{"formula": "Gd2S2Te", "sg": "I4/mmm", "xc": "DFT (PBEsol)", "largest on-site spin moment [μB]": 6.766}
{"formula": "molybdenum", "sg": "I4/mmm", "xc": "HSE06 hybrid DFT", "average volume per atom [Å³ per atom]": 16, "experiment": "Mo (Im-3m): volume 15.57 Å³/atom (diffraction)"}
{"formula": "Sn2WO6", "sg": "P42/mnm", "xc": "r2SCAN meta-GGA", "average volume per atom [Å³ per atom]": 12}
{"formula": "C2F3N", "sg": "P21/c", "case": "at 1.5 GPa", "xc": "HSE06+D3(BJ)", "calculated E_g [eV]": 8.6}
{"formula": "PdIr3La2Si4", "sg": "P-4m2", "xc": "vdW-DF3-opt2", "average volume per atom [Å³ per atom]": 18}
{"formula": "VZnAgO4", "sg": "I-4", "xc": "DFT (PBEsol)", "calculated minimum direct band gap [eV]": 2.132}
{"formula": "ordered Si0.5Ge0.5", "sg": "P-4m2", "xc": "WC", "calculated minimum direct band gap [eV]": 0.403}
{"formula": "SnZrPb2O6", "sg": "Pmm2", "xc": "GW (G0W0@PBEsol)", "calculated E_g [eV]": 3.6}
{"formula": "Zn2Pt3", "sg": "R-3m", "xc": "PET-OMat-S (machine-learned potential)", "remark": "without LO-TO splitting", "maximum zone-center phonon frequency (no LO-TO splitting) [cm-1]": 215}
{"formula": "MoWTi2S8", "sg": "Pmm2", "xc": "rMS-RPBEl", "remark": "doubtful", "imaginary refractive index (589 nm)": 0.693}
{"formula": "Hg2Mg3SeTe4", "sg": "R3m", "case": "-1% biaxial strain in the (0001) plane", "xc": "MACE-MPA-0+D3(BJ) (machine-learned potential)", "average volume per atom [Å³ per atom]": 32}
{"formula": "Ba2ScNbO6", "sg": "Amm2", "case": "-1.5% biaxial strain in the (010) plane", "xc": "DFT (PBEsol)", "CBM effective mass [m_0]": 0.91}